Simulation summary

| Formula | Space group | Case | Method | Remark | Result | experimental value |
|---|---|---|---|---|---|---|
| Hf2TiN | Cmmm | - | HSE | - | lowest zone-centre optic mode frequency (negative when imaginary) 97.68 cm-1 | - |
| SrPtGa6 | P4/mmm | - | GGA-PBEsol | - | formation energy per atom -0.52 eV per atom | - |
| MnFeCo20Pt2 | Amm2 | - | GGA-PBEsol | - | cell volume per atom 11.0 Å³/atom | - |
| TlLuTe2 | P63/mmc | - | MACE-MPA-0 (machine-learned potential) | - | C44 16.75 GPa; Hill-averaged Poisson ratio 0.262; longitudinal sound speed in the polycrystalline material 2.560 km/s; polycrystalline shear wave velocity 1.453 km/s; Debye temperature (elastic) 147.5 K | - |
| V4AlB5 | Amm2 | pressurized to 1.5 GPa | r²SCAN | - | calculated energy gap 0.00 eV | - |
| CH7N7O4 | Pc | under biaxial strain of +0.75% in the (001) plane | rVV10 | - | strain energy Es 0.058 meV per atom; mean in-plane stress σ∥ (positive = tensile) 0.132 GPa | - |
| C4H10N12O8 | C2/c | at 6 GPa | PBEsol+D3(BJ) | - | directional harmonic mean hole mass ⟨1/mh*⟩⁻¹ 1.984 m₀ | - |
| CrPt2In | P4/mmm | under biaxial strain of +1.2% in the (001) plane | GGA-PBEsol | - | maximum site-projected spin moment 3.515 μ_B; strain energy Es 3.102 meV per atom; mean in-plane stress σ∥ (positive = tensile) 2.499 GPa | - |
| C5H7N11O6 | P-1 | - | LDA | - | calculated energy gap 1.44 eV | - |
| RbLiGeF6 | P312 | under biaxial strain of +1% in the (11-20) plane | SevenNet-l3i5 (machine-learned potential) | - | strain energy Es 0.476 meV per atom; mean in-plane stress σ∥ (positive = tensile) 0.468 GPa | - |
| Nb7Sn | I4/mmm | under biaxial strain of +2.4% in the (110) plane | SCAN | - | average DOS within approximately ±0.2 eV of the Fermi level 1.145 states/eV per atom | - |
| Cu8SnGe | P422 | +0.5% uniaxial strain along [110] | r²SCAN | - | cell volume per atom 14.1 Å³/atom | - |
| zinc diarsenide | Pa-3 | - | HSE | - | average DOS within approximately ±0.4 eV of the Fermi level 0.466 states/eV per atom | - |
| thortveitite-type indium germanate | - | under biaxial strain of -3.6% in the (100) plane | MACE-MPA-0 (machine-learned potential) | - | cell volume per atom 13.0 Å³/atom | unstrained In2Ge2O7 (C2/m): volume 12.73 Å³/atom (300 K, diffraction) |
| strontium orthogermanate | I4/mmm | - | r²SCAN | - | onset of the high-absorption region (α ≥ 10/μm) 4.653 eV; R at 589 nm 10.79 %; index of refraction n for 589 nm light 1.978; imaginary part of the refractive index at 589 nm 0.000; index of refraction n for 193 nm light 2.430; imaginary part of the refractive index at 193 nm 0.429 | - |
| MgBe2Zn2S5 | R3m | R3m chemical order, 10% hetero-pairs | CHGNet 0.3.0 (machine-learned potential) | - | E − E(R3m order, 20% unlike pairs) 1.217 meV per atom | - |
| TiTeSe2 | Pm | uniaxial strain ∥ [100]: +3.6% | HSE12s | doubtful: the average over energy may be far from the value at the Fermi level itself, and can even change the other way | average DOS within approximately ±0.2 eV of the Fermi level 0.107 states/eV per atom | - |
| In3GaTe3Se | Cm | - | r²SCAN | - | lattice parameter along the a axis 14.26 Å; length of lattice vector b 4.307 Å; unit-cell parameter c 7.417 Å; density 6.497 g cm⁻³; average nearest-neighbour interatomic distance 2.952 Å; lattice parameter β (conventional cell) 100.7 deg | - |
| CuAgSe3 | C2 | - | r²SCAN | - | density 6.253 g cm⁻³; average nearest-neighbour interatomic distance 2.474 Å; lattice parameter along the a axis 13.71 Å; length of lattice vector b 4.014 Å; unit-cell parameter c 9.737 Å; lattice parameter β (conventional cell) 125.9 deg | - |
| SrMgSi | Pnma | -1% uniaxial strain along [100] | HSE | - | largest Mg–ligand distance in the first coordination shell 2.976 Å; average strain perpendicular to the loading direction 0.189 % | - |
| SnAu2GeP4 | I-42m | - | r²SCAN | - | cell volume per atom 21.9 Å³/atom | - |
| Ag2ZnGa2S5 | Cm | - | r²SCAN | - | conduction-band effective mass 0.18 m₀ | - |
| CdSbSe2Cl | C2/m | - | SOGGA | - | conduction-band effective mass 0.25 m₀ | - |
| MgPbSe2 | I-42d | - | r²SCAN | - | conduction-band effective mass 0.47 m₀ | - |